Task: estimate the DFT-PBEsol result for neutral V_Ti (site 1 of 3) in Ti3NbC2Si2 (Pmm2) (cell size N_atoms = 32).
Answer: mean outward NN displacement Δr around the defect 0.188 Å and maximum displacement of a host atom from its unrelaxed position 0.207 Å

Task: estimate the DFT-PBE result for the hexagonal iron germanide(10-10) surface (P6/mmm) (14.3 Å thick film).
Answer: magnetization M 0.8 μB/atom

Q: What does SevenNet-l3i5 (machine-learned potential) give for Ti2PBr (P-6m2)?
A: The c44 is 106.7 GPa, the ν_H is 0.110, the longitudinal wave velocity of the polycrystalline aggregate is 5.865 km/s, the speed of sound (shear waves, polycrystal) is 3.882 km/s and the elastic-constant Debye temperature T_D is 495.3 K.

Q: What does rev-vdW-DF2 give for a nanosheet of alpha-germanium monosulfide (number of layers: 1)?
A: The calculated energy gap is 1.6 eV.
Experimentally, GeS (Pnma) has a band gap of 1.6 eV (nanostructure, 60 layers, absorption edge).

Q: What does DFT-PBE give for a neutral O vacancy in CdFeO2 (R-3m) (28-atom cell, from the pure elements)?
A: The defect formation energy is 2.5 eV.

Task: estimate the DFT-r2SCAN result for P_Ge in Si4GeC3 (P-43m) (1/4 substitution).
Answer: unit-cell edge length a 4.635 Å, average distance from the dopant site to its 4 nearest neighbors 2.182 Å and per-atom volume change ΔV/V_0 -1.592 %

Q: What does DFT-PBE give for the TiHf2N3(010) surface (Immm) (8.9 Å thick film)?
A: The surface energy γ is 1.5 J m⁻².

Q: What does DFT-HSE06 give for the (110) surface of InN (F-43m) (7.1 Å film)?
A: The ionization energy is 5.9 eV.

Task: estimate the PBEsol0 result for SnZrHf2Pb4O12 (Amm2) (remark: doubtful: it includes the strain energy of another functional's geometry).
Answer: formation energy referenced to the Pmm2 phases of Pb2HfZrO6 and Pb2HfSnO6 -5.392 meV/atom

Task: estimate the vdW-DF-cx result for Ga3AsSbP (Cm) (remark: doubtful: it includes the strain energy of another functional's geometry).
Answer: E_f -0.2 eV per atom

Q: What does DFT-PBEsol give for Pb_Li in lithium hydride (Fm-3m) (1/27 substitution)?
A: The unit-cell edge length a is 4.071 Å, the average distance from the dopant site to its 6 nearest neighbors is 2.302 Å and the per-atom volume change ΔV/V_0 is 6.950 %.

Q: What does PET-OMAD-S (machine-learned potential) give for WC-type MoN (P-6m2)?
A: The average volume per atom is 10 Å³/atom.
In experiments on MoN (P63mc), the volume is 10.01 Å³/atom (diffraction).

Q: What does HSE06@PBE give for the Zn2MgS2Se(100) surface (I-4m2) (4.0 Å thick film)?
A: The calculated energy gap is 3.7 eV.

Task: estimate the DFT (LDA) result for neutral V_N in NbTaN2 (P-6m2) (cell size N_atoms = 36).
Answer: mean outward NN displacement Δr around the defect 0.009 Å and maximum displacement of a host atom from its unrelaxed position 0.013 Å

Q: What does DFT-HSE06 give for the (11-20) surface of KScO2 (R-3m) (6.4 Å film)?
A: The calculated energy gap is 3.9 eV.

Q: What does DFT-PBEsol give for Al3InGa4Sb8 (P1)?
A: The volumetric mass density is 5.090 g/cm^3, the mean nearest-neighbor separation is 2.659 Å, the unit-cell edge length a is 8.398 Å, the b lattice parameter is 8.399 Å, the unit-cell parameter c is 8.717 Å and the mean nearest-neighbour (NN) distance of indium for a coordination number of 4 is 2.777 Å.